Computed values

boron monoselenide (BSe) (R-3m), biaxial ε∥ = +0.8%, (0001) plane
functional: PET-MAD-S 1.6+D3(BJ) (machine-learned potential)
lowest optical-branch frequency at the BZ center (negative for an imaginary mode): 130.0 cm^-1
orientation-averaged phonon thermal conductivity at 300 K: 60.66 W/(m K)
phonon thermal conductivity perpendicular to the c-axis at 300 K: 89.24 W/(m K)
c-axis component of the lattice thermal conductivity tensor at 300 K: 3.490 W/(m K)
directionally averaged lattice thermal conductivity at 300 K without isotope scattering: 125.0 W/(m K)

Au4CuIn (P3m1)
functional: HSE
DOS near EF (about ±0.2 eV): 0.224 states/eV per atom

CdH6IrNa (F-43m), at 2.5 GPa
functional: PET-OMat-S (machine-learned potential)
remark: without LO-TO splitting
highest Γ-point phonon frequency: 2072 cm^-1

AlBa2Mg3 (R-3m)
functional: r2SCAN+SOC
cell volume per atom: 31.6 A^3/atom
observed: AlBa2Mg3 (P63/mmc): volume = 29.41 Å³/atom (293 K, diffraction)

SrO2 (Cmcm), -3% uniaxial strain along [100]
functional: HSE
calculated Eg (direct): 4.820 eV

InO6SnSrY (R3)
functional: HSE
remark: doubtful
harmonic average of the effective mass of holes over crystal directions: 2.484 mₑ

Br3Cl3CsIn2Y (P1)
functional: GGA-PBEsol
modulus of rigidity (Hill average): 2.42 GPa
E_Hill: 6.56 GPa
ω_max(Γ) of the simulation cell: 241.0 cm^-1
enthalpy of mixing ΔH_mix from the R3 end members CsYIn2Cl6 and CsYIn2Br6: -0.391 meV per atom
Hill-averaged Poisson ratio: 0.356
vL (polycrystal): 1.719 km s⁻¹

CoHf2 (P-3m1), at the lattice parameters of Hf2Ru
functional: GGA-PBEsol
lowest optical-branch frequency at the BZ center (negative for an imaginary mode): -53.46 cm^-1

OPdTi2Zr (I4/mcm)
functional: r²SCAN
phonon-limited basal-plane resistivity at 300 K: 67.14 uOhm cm
300 K lattice-scattering resistivity along c: 60.70 uOhm cm
electron-phonon coupling parameter: 0.582
electronic mean free path ℓ at 300 K: 2.560 nm

Bi4Ga5InNP (Pmm2)
functional: MACE-MPA-0 (machine-learned potential)
modulus of rigidity (Hill average): 18.64 GPa
E_Hill: 49.47 GPa
Hill-averaged Poisson ratio: 0.327
vL (polycrystal): 3.230 km s⁻¹
transverse acoustic velocity vT in polycrystalline form: 1.637 km s⁻¹
ΘD (elastic): 182.7 K

GaO8SbTa2 (P2)
functional: GGA-PBEsol
cell volume per atom: 11.9 A^3/atom

BrCsH2Sn (Cm)
functional: PET-MAD-S 1.6 (machine-learned potential)
cell volume per atom: 30.1 A^3/atom

Pd2TiZn (I4/mmm)
functional: PBEsol+SOC
DOS near EF (about ±0.4 eV): 0.755 states/eV per atom

MgSe4Te2Zn5 (P3m1)
functional: SCAN0
calculated band gap: 2.51 eV

InSbSe2 (P4/mmm)
functional: GGA-PBEsol
remark: doubtful
heat of formation: -0.25 eV/atom

Al2As2BP (P3m1), (0001) plane strained biaxially by +1%, remaining dimensions unchanged
functional: LDA
ΔE vs. the undeformed cell: 2.220 meV per atom
average in-plane stress (tensile positive): 1.891 GPa